Computed values

At the PET-OMat-S (machine-learned potential) level, AgCuAu<sub>2</sub>Sn<sub>2</sub> (Cmcm) shows an average volume per atom of 19.9 A^3/atom.

According to DFT (LDA), marcasite FeTe2 (Pnnm) (remark: doubtful) has a DOS within ~0.2 eV of E<sub>F</sub> of 0.163 states/eV per atom.

At the DFT (PBE) level, B2 SrCd shows a crystal density of 4.990 g/cm³, an average nearest-neighbor distance of 3.510 angstrom, an a-axis length of 4.053 angstrom and a mean Sr-site bond distance (CN = 8) of 3.510 angstrom. Measurements on it find a = 4.011 Å (CsCl type).

According to PBE+D3, 4H-tin disulfide (P6<sub>3</sub>mc) has a total-energy difference E − E_Fd-3m of -2.95 meV per atom.

According to MACE-MPA-0+D3(BJ) (machine-learned potential), Na3InF6 (Fm-3m) (at 5 GPa) has a lowest optical-branch frequency at the BZ center (negative for an imaginary mode) of -162.4 cm-1.

According to DFT (LDA), 2H-CuGaO2 (P63/mmc) (-1% biaxial strain in the (11-20) plane) has an average volume per atom of 10.5 A^3/atom. Measurements on unstrained CuGaO2 (R-3m) find a volume of 11.32 Å³/atom (diffraction).

At the DFT (PBEsol) level, a nanosheet of HfZrP<sub>2</sub>F<sub>2</sub> (remark: doubtful) shows an ionization potential (IP) of 5.85 eV.

At the DFT (r2SCAN) level, a nanosheet of Sc<sub>4</sub>COCl<sub>4</sub> shows a DOS within ~0.2 eV of E<sub>F</sub> of 0.314 states/eV per atom.

At the DFT (r2SCAN) level, NbTi<sub>3</sub>O<sub>8</sub> (P2/m) ((010)-plane biaxial strain: +2%) (remark: doubtful) shows a DOS within ~0.4 eV of E<sub>F</sub> of 0.288 states/eV per atom.

At the PBE+U level, Cs<sub>3</sub>Ni<sub>2</sub>O<sub>4</sub> (F222) shows an a-axis length of 6.379 angstrom, a unit-cell parameter b of 12.16 angstrom and a c lattice constant of 18.21 angstrom.

At the r2SCAN+rVV10 level, CdMg<sub>4</sub>S<sub>3</sub>Se<sub>2</sub> (R3m) shows an average volume per atom of 24.4 A^3/atom.

According to PET-OMAD-S (machine-learned potential), Si<sub>5</sub>Ge<sub>2</sub>Sn<sub>3</sub> (R3m) has a formation energy of 0.12 eV atom⁻¹.